At the DD-r2SCANH level, LuY$_{2}$LaO$_{6}$ (P3m1, No. 156) shows a calculated E$_{g}$ (direct) of 6.701 eV.

According to r2SCAN meta-GGA, LiMnBr4 (I-4) has a conduction-band effective mass of 2.08 mₑ.

At the WC level, NbTaAs$_{4}$ (Cm, No. 8) (-1.5% uniaxial strain along [001]) shows a calculated bandgap energy of 0.00 eV.

According to r2SCAN meta-GGA, Sn3Ge11 (R3m) has a mean density of states in a window of roughly ±0.4 eV centred on E$_{F}$ of 0.051 states/eV per atom.

At the r2SCAN meta-GGA level, LaHgS2 (Pmma) shows a lowest zone-center optical phonon frequency (negative if imaginary) of -207.1 cm^-1.

In the lab, BeTe (F-43m) shows a highest zone-centre phonon of 461 cm⁻¹ (film, Raman scattering). According to PET-OMat-S (machine-learned potential), wurtzite beryllium telluride (at 4 GPa) (remark: without LO-TO splitting) has a highest phonon wavenumber at q = 0 (without LO–TO splitting) of 544 cm^-1.

At the DFT (PBEsol) level, SrPb$_{2}$S$_{3}$ (Immm, No. 71) shows a lowest zone-center optical phonon frequency (negative if imaginary) of 49.07 cm^-1, a one-third of the trace of the high-frequency dielectric tensor of 10.60 and a long-wavelength refractive index n$_{∞}$ averaged over polarisation directions of 3.255.

At the DFT (PBEsol) level, HgCuNaGeSSe$_{3}$ (P1, No. 1) shows a volume per atom of 24.4 A^3/atom.